{"formula": "FePd2", "sg": "Immm", "xc": "r2SCAN meta-GGA", "volume [Å³/atom]": 14}
{"formula": "BaSi2O2N2", "sg": "Cmc21", "observed": "BaSi2O2N2 (Pbcn): volume 13.27 Å³/atom (diffraction)", "xc": "r2SCAN meta-GGA", "volume [Å³/atom]": 13}
{"formula": "Ac₂IF₅", "sg": "Immm, orthorhombic", "xc": "r2SCAN meta-GGA", "volume [Å³/atom]": 21}
{"formula": "CuMnRuO6", "sg": "C2/c", "xc": "r2SCAN+U", "volume [Å³/atom]": 10}